DFT results

crystal & space group & system & measured & functional & remark & theoretical band-gap energy [eV] \\
\hline
Sn2Te5 & C2/m & (100) surface, 5.8 Å film & - & r2SCAN & - & 1.19 \\
Fr2NiCl6 & Fm-3m & - & - & HSE06 & - & 2.14 \\
Sn3O4 & Pbam & (100) surface, 10.9 Å film & Sn3O4 (phase not stated): optical gap 2.62 eV (hydrothermally grown microspheres) & r2SCAN & - & 1.19 \\
lacunar spinel V$_{4}$GaSe$_{8}$(001) surface & No. 216 & 5.0 Å thin film & bulk V4GaSe8 (cubic lacunar spinel, F-43m): band gap 0.17 eV (single crystal, 300 K, infrared reflectivity) & r2SCAN & doubtful & 0.00 \\
HgZn$_{4}$Se$_{2}$Te$_{3}$(11-20) surface & No. 160 & 8.5 Å thin film & - & r2SCAN & - & 1.78 \\
BaCd & No. 51 & - & - & HSE06 & - & 0.00 \\
CaTi2Ir2 & I4/mmm & - & - & HSE06 & - & 0.00 \\
MoSSe & No. 58 & - & MoSSe (P3m1): optical gap 1.78 eV (film, 1 layer, 0 K, photoluminescence of the neutral exciton) & HSE06+D3 & - & 1.47 \\